{"formula": "SrCuSn2", "sg": "Cmcm", "xc": "r²SCAN", "bulk elastic modulus [GPa]": 55}
{"formula": "Hf5AuSn3", "sg": "P63/mcm", "case": "non-spin-polarized", "xc": "r²SCAN", "bulk elastic modulus [GPa]": 129}
{"formula": "CdZn2O3", "sg": "Imm2", "case": "gap: own, wavelength: 1390, thickness: 500", "xc": "r2SCAN+rVV10 with independent particles and r2SCAN+rVV10's gap", "polarization-dependent absorption edge shift [eV]": 0.03, "abs. coeff. (1390 nm) [per μm]": 3.82, "theoretical maximum solar cell efficiency for a film 500 nm thick [%]": 14.5, "ion-clamped dielectric constant within the independent-particle approximation (IPA)": 5.84}
{"formula": "NaAlP", "sg": "P-3m1", "xc": "r²SCAN", "G-modulus [GPa]": 16, "Young's modulus [GPa]": 39}
{"formula": "Ra3Ga2O5F2", "sg": "I4/mmm", "xc": "r²SCAN", "mean atomic volume [Å³ per atom]": 15.6}
{"formula": "MgNiSnO4(211) slab", "sg": "Imma", "xc": "r²SCAN", "specific surface energy [J/m²]": 1.49}
{"formula": "Ta6AlSb(211) slab", "sg": "Pm-3", "xc": "r²SCAN", "workfunction [eV]": 3.91}
{"formula": "Mg2ZnSeS2", "sg": "Cmc21", "xc": "r²SCAN", "calculated density [g/cm3]": 3.13, "E_compound − E_competing phases [meV atom⁻¹]": 36, "crystal binding energy relative to isolated atoms [eV per atom]": 3.59}
{"formula": "CaTi2O4-type iron(II,III) oxide", "xc": "r2SCAN+U", "heat of formation [eV per atom]": -1.56, "measured": "Fe3O4 (magnetite, Fd-3m): formation enthalpy -1118.4 kJ/mol (298.15 K)"}
{"formula": "MgO", "sg": "Fm-3m", "xc": "r²SCAN", "calculated density [g/cm3]": 3.63, "E_compound − E_competing phases [meV atom⁻¹]": -1584, "crystal binding energy relative to isolated atoms [eV per atom]": 5.26, "measured": "density 3.58 g/cm³ (Irtran 5), cohesive energy 5.1879 eV per atom (cubic, 0 K)"}
{"formula": "Ca5Al2Sb6", "sg": "Pbam", "xc": "r2SCAN+rVV10", "bulk elastic modulus [GPa]": 45, "measured": "bulk modulus 39.4 GPa (polycrystal, 300 K, ultrasonic sound velocities)"}
{"formula": "Hf4BN2", "sg": "Imma", "xc": "r²SCAN", "bulk elastic modulus [GPa]": 201}